GFN1-xTB (tight binding) predicts that Mo2S3 (space group P21/m) (+2.4% biaxial strain in the (100) plane, other dimensions held) (remark: doubtful: it relaxed to a cell whose proportions differ from the given one's by over 8%) has a calculated energy band gap of 0.00 eV.

PBEsol+U gives ThLa (space group Pm-3m, no. 221) (fixed ThDy cell) a DOS near E_F (about ±0.2 eV) of 2.012 states/eV per atom and an average Fermi velocity of 3.666 10⁵ m/s.

GGA-PBEsol gives monoclinic LiYO2 (space group P2_1/c, no. 14) (uniaxial strain ∥ [010]: -3.6%, transverse dimensions constant) a calculated smallest direct gap of 4.281 eV.

GGA-PBEsol gives CuPbF6 (space group P-1) (+0.75% shear strain between [001] and [100]) an average nearest-neighbor distance ⟨d_NN⟩ of 1.973 Å, a shortest F nearest-neighbour distance of 1.929 Å and a maximum first-shell bond length around fluorine of 2.125 Å.

PET-MAD-S 1.6 (machine-learned potential) predicts that Cs2PbSnCl6 (space group P4/mmm, no. 123) has a min. optical phonon freq. at Γ (imag. as negative) of -69.60 cm^-1.

MACE-MPA-0 (machine-learned potential) predicts that 2H-GeC (initial structure: wurtzite) has a mean atomic volume of 12.4 Å³/atom.

GGA-PBEsol predicts that zinc blende CdSe has a Poisson's ratio (Voigt–Reuss–Hill average) of 0.364, a polycrystalline longitudinal sound velocity of 3.607 km s⁻¹, a polycrystalline shear wave velocity of 1.665 km s⁻¹ and a Debye temperature derived from elastic moduli of 183.9 K. Experimentally, CdSe (P63mc) has a Poisson's ratio of 0.37, a longitudinal speed of sound of 3.68 km/s (polycrystal, 295 K, ultrasonic pulse-echo) and a Debye temperature of 181 K. Experimentally, CdSe (hexagonal, class 6mm, P63mc) has a transverse speed of sound of 1540 m/s (piezoelectrically stiffened shear mode v4D).

GGA-PBEsol predicts that a 2D form of H2CdO2 (in-plane ε_xx = ε_yy = +2%) has a thickness between the outermost atoms of 4.059 Å, a shortest Cd nearest-neighbour distance of 2.325 Å and a maximum first-shell bond length around cadmium of 2.325 Å.